DFT results

revTPSS gives PtSi (P63/mmc) a formation energy of -0.6 eV per atom. Experimentally, PtSi (Pnma) has a formation enthalpy of -120 kJ/mol (298.15 K).